Calculated properties

Within MS2, PbSnTeSe (space group P2₁/m) is found to have a calculated smallest direct gap of 0.261 eV.
Y₂CuAl (space group Fm3̄m) was studied in rSCAN, where its volume equals 23 Å³/atom.
Within PBEsol+DMFT, VPtAl (space group F4̄3m) (at the lattice parameters of TaPtAl) is found to have a largest lasting moment of a d shell in the paramagnet of 0.209 μB and a largest instantaneous moment of a d shell of 2.048 μB.
Cu₄As (space group I4/m) ([110] axis strained uniaxially by -2.4%) was studied in DFT-PBEsol, where its lowest optical phonon at the zone centre (negative if imaginary) equals 116.5 cm⁻¹.
Within PET-OMat-S (machine-learned potential), ZrVSn (space group I4/mmm) is found to have a lowest optical phonon at the zone centre (negative if imaginary) of 89.34 cm⁻¹.
Fe₅In (space group P3̄m1) was studied in DFT-PBEsol, where its density of states within about 0.2 eV of the Fermi level equals 0.687 states/eV per atom, its spin polarisation near the Fermi level equals -18.18 %, its shear modulus (Hill average) equals 66.35 GPa, its Young's modulus (Hill average) equals 175.6 GPa, its elastic constant C11 equals 314.6 GPa and its elastic constant C12 equals 123.9 GPa.
SnCdS2 (space group R-3m) was studied in rSCAN (remark: doubtful: it includes the strain energy of another functional's geometry), where its formation energy equals -0.5 eV/atom.
Within r2SCAN+D3(BJ)-ATM, BeCdZn₂O₄ (space group R3m) is found to have a hole mass (harmonic mean over directions) of 0.758 m_e.
Within DFT-PBEsol, Heusler Co₂MnGa (space group Fm3̄m) ((111) biaxial strain, ε = +1%) is found to have a lowest optical phonon at the zone centre (negative if imaginary) of 223.1 cm⁻¹.
Within DFT-PBEsol, ordered Mg₂Ge₀.₅Si₀.₅O₄ (space group P3m1) (remark: without LO-TO splitting) is found to have a highest zone-center phonon frequency of 927 cm-1.
LiHfRhSi (space group F4̄3m) was studied in DFT-HSE06, where its calculated smallest direct gap equals 2.605 eV.
sodium nitrite (NaNO₂) (space group Amm2) was studied in DFT-r2SCAN, where its volume equals 13 Å³/atom. As measured, NaNO2 (Imm2) has a volume of 13.92 Å³/atom (diffraction).
La3SbBi2 (space group Immm) was studied in WC, where its volume equals 35 Å³/atom.
GaAl3N4 (space group P-43m) (+1.5% biaxial strain in the (001) plane, other dimensions held) was studied in G0W0+BSE, where its refractive index at 589 nm with excitons equals 2.264.
Within DFT-r2SCAN, Sr6AsN (space group C2/m) (-3% uniaxial strain along [100], other dimensions held) (remark: without LO-TO splitting) is found to have a highest zone-center phonon frequency of 304 cm-1.
Within HISS, NbNi₂Cu (space group P4/mmm) is found to have an elastic Debye temperature of 348.1 K.
Sc₂TiN (space group Immm) was studied in DFT-PBEsol, where its Poisson's ratio (Hill average) equals 0.287, its longitudinal speed of sound in a polycrystal equals 6.739 km/s, its transverse speed of sound in a polycrystal equals 3.684 km/s and its elastic Debye temperature equals 480.7 K.
Within DFT-r2SCAN, Fr₂ZnTe₂ (space group Ibam) is found to have a hole mass (harmonic mean over directions) of 1.148 m_e.
Within SCAN, Ni₂WCu (space group P4/mmm) is found to have a calculated band gap of 0.0 eV.
Ge₂SnTeS₃ (space group Cm) was studied in DFT-r2SCAN (remark: doubtful: it relaxed to a cell whose proportions differ from the given one's by over 8%), where its formation energy equals -0.2 eV/atom.
RbGeAs (space group P3m1) was studied in PBEsol+D3, where its elastic constant C33 equals 53.83 GPa, its elastic constant C44 equals 22.31 GPa, its Poisson's ratio (Hill average) equals 0.261, its longitudinal speed of sound in a polycrystal equals 3.672 km/s, its transverse speed of sound in a polycrystal equals 2.089 km/s and its elastic Debye temperature equals 228.4 K.
Al₂S₂Se (space group Imm2) was studied in rSCAN (remark: doubtful: it includes the strain energy of another functional's geometry), where its formation energy equals -1.2 eV/atom.
Within PBEsol+DMFT, VPtGa (space group F4̄3m) is found to have a largest lasting moment of a d shell in the paramagnet of 0.000 μB and a largest instantaneous moment of a d shell of 1.937 μB.
Within WC, Pt₂Te (space group P6₃/mmc) ([11̄00] axis strained uniaxially by +4.5%) is found to have a density of states within about 0.2 eV of the Fermi level of 0.507 states/eV per atom.